Simulation summary

We ran GGA-PBEsol on LaMgPd2Zn [I-4m2] (remark: without LO-TO splitting) and found that its highest-frequency Γ mode without LO–TO splitting is 264 1/cm.

When Sn2SSeTe2 [P3m1, no. 156] (-1% isotropic strain within the (0001) plane) is calculated with rVV10 (remark: doubtful: it relaxed to a cell whose proportions differ from the given one's by over 8%; without LO-TO splitting), the highest-frequency Γ mode without LO–TO splitting is 236 1/cm.

We ran PET-OMAD-S (machine-learned potential) on Al2NbC2 [R-3m, no. 166] (remark: without LO-TO splitting) and found that its highest-frequency Γ mode without LO–TO splitting is 606 1/cm.

We ran HISS on Ir7Fe [Fm-3m, no. 225] (5 GPa) (remark: not the ground state; without LO-TO splitting) and found that its highest-frequency Γ mode without LO–TO splitting is 228 1/cm.

We ran r2SCAN meta-GGA on Au2Sr2AsPO8 [Amm2, no. 38] (remark: without LO-TO splitting) and found that its highest-frequency Γ mode without LO–TO splitting is 1014 1/cm.

We ran GGA-PBEsol on CuRuNb [P63/mmc, no. 194] (remark: without LO-TO splitting) and found that its highest-frequency Γ mode without LO–TO splitting is 266 1/cm.

We ran PET-OMat-S+D3(BJ) (machine-learned potential) on gamma-InSe [R3m] (+2.25% shear strain between [1-100] and [11-20]) (remark: without LO-TO splitting) and found that its highest-frequency Γ mode without LO–TO splitting is 221 1/cm. As measured, unstrained InSe (gamma (layered), R3m) has a highest zone-centre phonon of 227 cm⁻¹ (Raman).

We ran r2SCAN meta-GGA on SnPb2CGe2 [I-4m2] (+5.4% shear strain between [001] and [110]) (remark: without LO-TO splitting) and found that its highest-frequency Γ mode without LO–TO splitting is 416 1/cm.